Compound, Symmetry, Case, experiment, Method, Drude plasma frequency [eV]
trigonal KBaGa, "P-3m1, no. 164", -, -, "r²SCAN, from the optical spectrum", 2.43
Ta4BS5, C2/m, -, -, "r²SCAN, from the optical spectrum", 2.52
MnRh, Pm-3m, -, -, "r²SCAN, from the optical spectrum", 3.85
tetragonal PrCu2Si2, "I4/mmm, no. 139", -, -, "r²SCAN, from the optical spectrum", 5.25
tetragonal MnSn4, "I4/mmm, no. 139", -, -, "r²SCAN+rVV10, from the optical spectrum", 6.47
orthorhombic La3Mg4Si4, "Immm, no. 71", -, -, "r²SCAN, from the optical spectrum", 2.39
rhombohedral Y2Rh3Ge, "R-3m, no. 166", "wavelength: 1240, thickness: 10", -, "r²SCAN, from the optical spectrum", 4.34
tetragonal Hg2Cd, "I4/mmm, no. 139", -, -, "r²SCAN, from the optical spectrum", 7.80
monoclinic Cu2TeSe2, "C2/m, no. 12", -, -, "r²SCAN+rVV10, from the optical spectrum", 4.36
tetragonal BaNb7O9, "P4/mmm, no. 123", -, -, "r²SCAN, from the optical spectrum", 2.96
orthorhombic YAgAl2, "Cmcm, no. 63", -, -, "r²SCAN, from the optical spectrum", 3.71
Fe5Al4Si, P4/mmm, -, -, "r²SCAN, from the optical spectrum", 3.07
Pt2GaSb, Pmn21, -, -, "r²SCAN+rVV10, from the optical spectrum", 4.19
monoclinic Sc3NiSi3, "C2/m, no. 12", -, -, "r²SCAN, from the optical spectrum", 2.47
AlB2-type MnB2, "P6/mmm, no. 191", -, -, "r²SCAN, from the optical spectrum", 2.68
BaPd2In3, Cmcm, -, -, "r²SCAN, from the optical spectrum", 3.64
Rb3Au4, Cmcm, "wavelength: 1770, thickness: 10", -, "PBEsol, from the optical spectrum", 3.19
orthorhombic Ti2S, "Pnnm, no. 58", -, -, "r²SCAN, from the optical spectrum", 2.23
cubic Cu15Si4, "I-43d, no. 220", -, -, "r²SCAN, from the optical spectrum", 4.22
orthorhombic NbVCo, "Amm2, no. 38", -, -, "r²SCAN, from the optical spectrum", 1.66
1T-PdS2, -, -, -, "r²SCAN, from the optical spectrum", 3.08
orthorhombic ScTi2Sn, "Cmcm, no. 63", -, -, "r²SCAN, from the optical spectrum", 1.76
NaTl, Cmcm, -, -, "r²SCAN, from the optical spectrum", 5.21
hexagonal NaCd2, "P6/mmm, no. 191", "wavelength: 633, thickness: 10", -, "PBEsol, from the optical spectrum", 7.03
Pd16B3, C2/c, -, -, "r²SCAN, from the optical spectrum", 4.80
hexagonal ZrNi3Ga2, "P6/mmm, no. 191", -, -, "r²SCAN, from the optical spectrum", 3.49
HfMoSi, Pnma, -, -, "r²SCAN, from the optical spectrum", 3.08
L10-ordered MnGa, -, -, -, "r²SCAN+rVV10, from the optical spectrum", 3.74
cubic SrVO3, -, -, "SrVO3 (Pm-3m): plasma energy 2.42 eV (film, Drude fit to infrared ellipsometry)", "r²SCAN, from the optical spectrum", 3.26
ScAg2In4, I4/mmm, -, -, "r²SCAN, from the optical spectrum", 5.28
tetragonal Sc11Ga10, "I4/mmm, no. 139", -, -, "r²SCAN, from the optical spectrum", 1.66
rhombohedral Nb3Mo3Al2, "R32, no. 155", -, -, "r²SCAN, from the optical spectrum", 2.94